{"compound": "monoclinic Cd₃Hg₃SeTe₅", "space_group": "Cm, monoclinic", "method": "r2SCAN", "lattice constant a [Å]": 23.84, "lattice constant b [Å]": 4.613, "lattice constant c [Å]": 7.950, "β of the conventional cell [°]": 109.3}
{"compound": "In5NP4", "space_group": "R3m", "system": "(11-20) surface, 8.1 Å film", "method": "r2SCAN", "ionization energy [eV]": 5.50}
{"compound": "monoclinic ZrTiGeSi₃ (100)", "space_group": "C2, monoclinic", "system": "6.5 Å thin film", "method": "r2SCAN", "density of states within about 0.2 eV of the Fermi level [states/eV per atom]": 0.548}
{"compound": "Sr2CaI6", "system": "neutral Ca vacancy in a sheet, 45-atom cell, from the pure elements", "method": "r²SCAN+D3(BJ)-ATM", "remark": "doubtful: it includes the strain energy of another functional's geometry", "formation energy [eV]": 7.28}
{"compound": "post-perovskite MgGeO₃", "system": "Te atom occupying a Ge lattice site, sublattice concentration 1/6", "method": "r²SCAN+rVV10", "substitution energy [eV]": 4.70}
{"compound": "Ti2WSi2", "space_group": "P4/mbm", "system": "(101) surface, 10.6 Å film", "method": "r²SCAN+SOC", "surface energy [J/m²]": 2.63}
{"compound": "tetragonal Zr₂PdSb₃ (zirconium palladium antimonide)", "space_group": "P4̄m2, tetragonal", "system": "neutral vacancy on the Pd sublattice, 24-site supercell, all Δμ = 0 relative to the elemental phases", "method": "r²SCAN-L", "remark": "doubtful: it includes the strain energy of another functional's geometry", "formation energy [eV]": 0.97}
{"compound": "orthorhombic Sr₂CdAsSb", "space_group": "Cmc2₁, orthorhombic", "system": "Se atom occupying a Sb lattice site, sublattice concentration 1/6", "method": "HSE06", "remark": "doubtful", "substitution energy [eV]": -0.47}
{"compound": "AlB2P3", "space_group": "P63mc", "system": "Si substituting for B (site 2 of 2), 1 in 16", "method": "PBEsol", "density of states within about 0.4 eV of the Fermi level [states/eV per atom]": 0.157}
{"compound": "tetragonal HfGeTe (100)", "space_group": "P4/nmm, tetragonal", "system": "9.6 Å thin film", "method": "PBEsol", "density of states within about 0.2 eV of the Fermi level [states/eV per atom]": 0.324}
{"compound": "rhombohedral InAl₃As₃Sb (112̄0)", "space_group": "R3m, rhombohedral", "system": "4.2 Å thin film", "method": "PBEsol", "ionization energy [eV]": 5.39}
{"compound": "LaRhGe", "space_group": "I41md", "method": "PBEsol", "density of states within about 0.2 eV of the Fermi level [states/eV per atom]": 0.625}
{"compound": "orthorhombic intermetallic TaNb₂Mo₃ (010)", "space_group": "Amm2, orthorhombic", "system": "8.0 Å thin film", "method": "MS-B86bl", "remark": "doubtful: it includes the strain energy of another functional's geometry", "surface energy [J/m²]": 3.16}
{"compound": "orthorhombic HfZrMoGe₂ (hafnium zirconium molybdenum germanide)", "space_group": "Cmmm, orthorhombic", "method": "r2SCAN", "density [g/cm³]": 9.653, "mean distance to the nearest neighbour [Å]": 2.612, "lattice constant a [Å]": 9.605, "lattice constant b [Å]": 9.626, "lattice constant c [Å]": 3.802, "mean distance from Hf to its 6 nearest neighbours [Å]": 2.768}
{"compound": "Ga2SeS", "space_group": "R3m", "system": "sheet, 1 layer", "method": "vdW-DF-C09", "remark": "doubtful", "ionization energy [eV]": 5.94}
{"compound": "orthorhombic intermetallic CrIr₅", "space_group": "Cmmm, orthorhombic", "system": "Mo atom occupying a Cr lattice site, sublattice concentration 1/6", "method": "HSE06", "density of states within about 0.4 eV of the Fermi level [states/eV per atom]": 0.600, "spin polarisation near the Fermi level [%]": 20.96, "net spin moment of the cell [μB]": 6.832, "largest spin moment on one atom [μB]": 3.013}
{"compound": "ScHfPd6", "space_group": "P63/mmc", "system": "neutral Sc-on-Pd antisite (site 2 of 2), 32-atom cell, from the pure elements", "method": "r2SCAN", "formation energy [eV]": 0.66}
{"compound": "tetragonal Co₂B (cobalt boride)", "space_group": "I4/mcm, tetragonal", "system": "vanadium atom occupying a Co lattice site, sublattice concentration 1/16", "method": "r2SCAN", "density of states within about 0.4 eV of the Fermi level [states/eV per atom]": 0.702, "spin polarisation near the Fermi level [%]": -45.52, "net spin moment of the cell [μB]": 19.41, "largest spin moment on one atom [μB]": 1.564}
{"compound": "cubic intermetallic V₂MoFe (110)", "space_group": "Fm3̄m, cubic", "system": "8.3 Å thin film", "method": "PBEsol", "work function [eV]": 4.79}
{"compound": "orthorhombic Cd₃Zn₂S₃Se₂ (100)", "space_group": "Imm2, orthorhombic", "system": "4.0 Å thin film", "method": "HSE06", "computed smallest direct gap [eV]": 2.926}
{"compound": "intermetallic Pt₈Al", "system": "(100)-oriented film, approximately 8 Å thick, {110} in cubic notation, with nickel replacing the outermost platinum", "method": "HSE06", "magnetic moment [μB per atom]": 0.44}
{"compound": "orthorhombic In₂Al₂NP₃", "space_group": "Pmm2, orthorhombic", "system": "neutral antisite N on the P sublattice (site 1 of 2), 32-site supercell, all Δμ = 0 relative to the elemental phases", "method": "r²SCAN+rVV10", "formation energy [eV]": 0.01}
{"compound": "rhombohedral ZrS₂ (zirconium sulfide)", "space_group": "R3̄m, rhombohedral", "system": "atomically thin sheet, 5-layer slab", "method": "N12", "ionization energy [eV]": 6.34, "expt.": "ZrS2 (P-3m1): ionisation energy 6.9 eV (single crystal, (001) face, photoemission threshold)"}
{"compound": "Zr2PtGe2", "space_group": "C2/m", "system": "(100) surface, 8.9 Å film", "method": "PBEsol", "computed band gap [eV]": 0.00}